DFT results

Calculations on MgIrLi2 (#123) with r2SCAN meta-GGA yield a lowest optical phonon at the zone centre (negative if imaginary) of 162.9 cm⁻¹.
With r2SCAN+D3(BJ), we obtain for C2N2O6S2 (C2/c) (at 3 GPa) (remark: doubtful) a hole mass (harmonic mean over directions) of 6.083 m_e.
Calculations on C2H8N4O3 (P21/c) (at 0.5 GPa) with optB86b-vdW yield a mean electron effective mass of 2.95 m_e.
Calculations on MgCd2Zn2O5 (#21) with TPSS (remark: doubtful) yield a hole mass (harmonic mean over directions) of 1.664 m_e.
Calculations on LaPdAs (P-6m2) with SOGGA yield a lowest optical phonon at the zone centre (negative if imaginary) of 34.73 cm⁻¹.
With TM, we obtain for Y4PtAl3 (#25) (biaxially strained by -1.5% in the (010) plane) a density of states within about 0.2 eV of the Fermi level of 0.807 states/eV per atom.
In the lab, TiO2 (P42/mnm) shows a volume of 10.41 Å³/atom (diffraction). Calculations on TiO2 (#36) with r2SCAN meta-GGA yield a volume of 24.3 Å³/atom.
Calculations on URh2Si2 (#69) with DFT (PBEsol) yield a formation energy of -0.81 eV/atom.
Calculations on Ta3Cr3Ge2 (R32) with DFT (PBEsol) yield a density of states within about 0.2 eV of the Fermi level of 0.517 states/eV per atom.
With r2SCAN meta-GGA, we obtain for CuAg7 (#225) (biaxially strained by +1% in the (100) plane) a density of states within about 0.2 eV of the Fermi level of 0.264 states/eV per atom, an energy relative to the unstrained cell of 1.780 meV/atom and a mean in-plane stress, positive in tension of 1.743 GPa.
With DFT (PBEsol), we obtain for Fe7Pb7F34 (#12) (remark: not the ground state; doubtful: the gap is so narrow that the bands may be crossed or inverted) a calculated band gap of 0.05 eV.
Calculations on a two-dimensional (2D) nanosheet of InI3 with HSEsol yield a calculated smallest direct gap of 2.897 eV and a hole mass (harmonic mean over directions) of 0.607 m_e.
Calculations on NbSe2 (Pa-3) with rev-vdW-DF2 yield a density of states within about 0.4 eV of the Fermi level of 1.154 states/eV per atom, a shear modulus (Hill average) of 27.92 GPa, a Young's modulus (Hill average) of 76.83 GPa, an energy relative to the trigonal prismatic (2H) structure of 429.3 meV/atom, a Poisson's ratio (Hill average) of 0.376 and a longitudinal speed of sound in a polycrystal of 4.678 km/s.
Calculations on AgZn5 (#216) with DFT (PBEsol) yield a volume of 14.5 Å³/atom.
Calculations on Gd2HgPtAl8Ge4 (#12) with r2SCAN meta-GGA yield a volume of 20.1 Å³/atom.
Calculations on Co3Ti2Si (P-3m1) with DFT (PBEsol) yield a density of 7.001 g/cm³, a mean distance to the nearest neighbour of 2.464 Å, a lattice constant a of 4.056 Å, a lattice constant c of 5.004 Å and a mean distance from the Ti site to its 14 nearest neighbours of 2.665 Å.
With HSE12s, we obtain for Cd2ZnS2Te (#156) (uniaxial [1-100] strain of +0.75%) a calculated smallest direct gap of 0.558 eV.
Calculations on Ga4NPAs2 (#115) with N12-SX yield a calculated band gap of 0.90 eV.
Calculations on InNi4 (#71) (without spin polarization) with BLYP (remark: doubtful: it includes the strain energy of another functional's geometry) yield an energy relative to the ferromagnetic start of 19.80 meV per Ni atom.
With DFT (PBEsol), we obtain for Zr4Ti2MoBi (Amm2) a density of states within about 0.2 eV of the Fermi level of 0.875 states/eV per atom, a shear modulus (Hill average) of 33.58 GPa, a Young's modulus (Hill average) of 91.60 GPa, a Poisson's ratio (Hill average) of 0.364, a longitudinal speed of sound in a polycrystal of 4.455 km/s and a transverse speed of sound in a polycrystal of 2.060 km/s.
Calculations on Ca2Ni4AgBi3 (#115) with HISS yield a volume of 20.4 Å³/atom.
Calculations on Fe14CoPt (#139) with EAM (force field) yield a bulk modulus of 186 GPa.
Calculations on LuCuO2 (#194) with MACE-MPA-0 (machine-learned potential) yield a lowest optical phonon at the zone centre (negative if imaginary) of 32.37 cm⁻¹.
Calculations on Al5NPAs3 (#44) with MACE-MPA-0 (machine-learned potential) yield a volume of 19.6 Å³/atom.